Computed values

At the r2SCAN meta-GGA level, the Ni₆SnTeSe(1 0 0) surface (I4mm, no. 107) (7.4 Å slab) shows a density of states within about 0.2 eV of the Fermi energy of 0.799 states/eV per atom.
At the MACE-MPA-0 (machine-learned potential) level, P at the O position (P_O) (next to 5 Hf and 1 Zr) in Hf₃ZrO (hafnium zirconium oxide) (P1, no. 1) (substitution level 1/6) shows an energy of substitution of 4.36 eV.
According to DFT (PBEsol), a neutral vacancy on the Na sublattice (V_Na) (4-fold site) in Na₂MgAlF₇ weberite (44-site supercell, all Δμ = 0 relative to the elemental phases) has an E_f of 6.42 eV.
At the HSE12s level, P at the C position (P_C) in Cr₂C (chromium carbide) (R3̄m, no. 166) (P doping level: 25%) shows a density of states within about 0.4 eV of the Fermi energy of 0.421 states/eV per atom.
According to r2SCAN meta-GGA, InGa₃N₄ (indium gallium nitride) (Pmm2, no. 25) has a lattice parameter a of 3.256 Å, a b of 6.553 Å and a unit-cell edge length c of 4.622 Å.
At the PET-OMAD-S+D3(BJ) (machine-learned potential) level, LiLuSTe (P3m1) shows a G_VRH of 9.95 GPa, a Hill-averaged Young's modulus of 27.82 GPa, a C11 of 65.82 GPa, a C12 of 35.30 GPa, a C13 of 36.02 GPa and a C33 of 63.63 GPa.
At the DFT (PBEsol) level, the (1 1 0) surface plane of Ir-Rh-Al compound Ir₄RhAl₅ (P4/mmm, no. 123) (8.5 Å slab) shows a surface formation energy of 2.16 J m-2.
At the HSE06 hybrid DFT level, Mg₂GeSnN₄ (I4̄, no. 82) shows a calculated band gap of 3.04 eV.
At the r2SCAN meta-GGA level, C14 Laves phase HfMn₂ shows a lattice parameter a of 4.889 Å and a unit-cell edge length c of 8.251 Å. Experimentally, it has a = 4.995, c = 8.213 Å (diffraction).
At the PET-OMAD-S (machine-learned potential) level, LuScC₃N₆ (R3, no. 146) shows a formation enthalpy of -0.68 eV/atom.
At the r2SCAN meta-GGA level, Ga at the Al position (Ga_Al) (site 3 of 4) in ScAlN₂ (scandium aluminum nitride) (Pm, no. 6) (substitution level 1/8) shows a calculated largest spacing between adjacent energy levels near the Fermi level of 3.595 eV and a calculated electronic gap between occupied and empty levels of 3.595 eV.
According to PET-OMat-S (machine-learned potential), Ag₂SiS₃ (Cmc2₁, no. 36) has a K0 of 53 GPa.
At the r2SCAN meta-GGA level, the (0 0 1) surface plane of Sr-Pd compound Sr₂Pd (Pnma, no. 62) (19.3 Å slab) shows an average nearest-neighbor distance of 3.060 Å, a z_max − z_min of the slab's atomic positions of 19.30 Å and a shortest interatomic distance d_min of 2.946 Å.
According to r2SCAN+SOC, a neutral vacancy on the Hf sublattice (V_Hf) (site 4 of 4) in Hf₃TiC₂N₂ (C2/m, no. 12) (periodic cell with 48 atoms) has a density of states within about 0.4 eV of the Fermi energy of 0.245 states/eV per atom.
At the vdW-DF-C09 level, Ti₆BSb₂ (P6̄2m, no. 189) shows a density of states within about 0.4 eV of the Fermi energy of 0.669 states/eV per atom.
At the HSE06 hybrid DFT level, a (110) film of Y2ZnIn (about 10 Å thick) shows a calculated band gap of 0.00 eV.
According to HISS, the orthorhombic LiInS₂(1 0 0) surface (10.3 Å slab) has a calculated Eg^dir of 3.273 eV. Experiment gives bulk LiInS2 (Pna21) a band gap of 3.59 eV (298 K).
According to HSE06 hybrid DFT, a neutral Al-on-Ta antisite (Al_Ta) in Ta-Ru-Al compound Ta₂Ru₅Al₃ (P1̄, no. 2) (periodic cell with 30 atoms) has a density of states within about 0.4 eV of the Fermi energy of 0.298 states/eV per atom.
At the r2SCAN meta-GGA level, a neutral Ti-on-W antisite in Ti3WAl2 (P4/mmm) (24-atom cell) shows a density of states within about 0.4 eV of the Fermi energy of 0.741 states/eV per atom.
At the HSE06 hybrid DFT level, the Cd₂HgS₂Te(1 0 0) surface (I4̄m2, no. 119) (10.8 Å slab) shows a surface formation energy of 0.24 J m-2.
According to r2SCAN meta-GGA, AgAlSiSe4 (I-4) has a reciprocal of the direction-averaged inverse hole effective mass of 0.921 m0, a G_VRH of 20.04 GPa, a Hill-averaged Young's modulus of 51.20 GPa, a C11 of 56.93 GPa, a C12 of 22.06 GPa and a C13 of 33.47 GPa.
According to DFT (PBEsol), KLi₂LaI₆ (potassium lithium lanthanum iodide) (R3, no. 146) has a G_VRH of 5.43 GPa, a Hill-averaged Young's modulus of 14.49 GPa, a C11 of 24.34 GPa, a C12 of 14.45 GPa, a C13 of 9.11 GPa and a C33 of 19.09 GPa.
According to r2SCAN meta-GGA, Ge at the Te position (Ge_Te) in chalcopyrite CuGaTe₂ (substitution level 1/16) has a lattice parameter a of 5.994 Å, a unit-cell edge length c of 12.01 Å, a ⟨dNN⟩ (dopant site, 4-fold coordination) of 2.431 Å and a ΔV/V (per-atom volumes) of -1.355 %.
According to r2SCAN+D3(BJ), a neutral Se-on-Sb antisite in SbSeCl (P21/m) (24-atom cell, from the pure elements) (remark: doubtful: it relaxed to a cell whose proportions differ from the given one's by over 8%) has an E_f of 2.05 eV.
According to vdW-DF3-opt2, NaIrS₂ (sodium iridium sulfide) (P3̄m1, no. 164) has a reciprocal of the direction-averaged inverse hole effective mass of 0.901 m0, a G_VRH of 41.55 GPa, a Hill-averaged Young's modulus of 105.8 GPa, a C11 of 174.6 GPa and a C12 of 61.33 GPa.
According to DFT (PBEsol), Sn substituting for Al in TaFe2Al (P4/mmm) (1 in 8) has an energy of substitution of 1.38 eV.
At the r2SCAN meta-GGA level, a neutral As-on-Ga antisite (site 2 of 6) in Ga3AlAs4 (P3m1) (48-atom cell, from the pure elements) shows an E_f of 2.37 eV.
According to rVV10, a 2D form of SnBiSbTe₄ (P2/m, no. 10) (1L) has an energy of cleavage of 0.42 J m-2.
At the HSE06 hybrid DFT level, the In₄AlPAs₄(1 0 0) surface (I4̄m2, no. 119) (4.2 Å slab) shows a surface formation energy of 0.49 J m-2.
At the PBEsol+DMFT level, Y at the vanadium position (Y_V) in L12 VPd₃ (substitution level 1/8) shows a largest screened d-shell local moment in the paramagnetic phase of 1.847 Bohr magnetons and a max. instantaneous d moment of 2.500 Bohr magnetons.
At the PBEsol+U level, Ba₂UCoO₆ (barium uranium cobalt oxide) (Fm3̄m, no. 225) shows a highest spin moment of any atom of 2.421 Bohr magnetons.
According to PET-OMat-S (machine-learned potential), the Mg-Pd-Sn compound Mg₂Pd₃Sn₂ (R3m, no. 160) has a volume of 19.0 Å³/atom.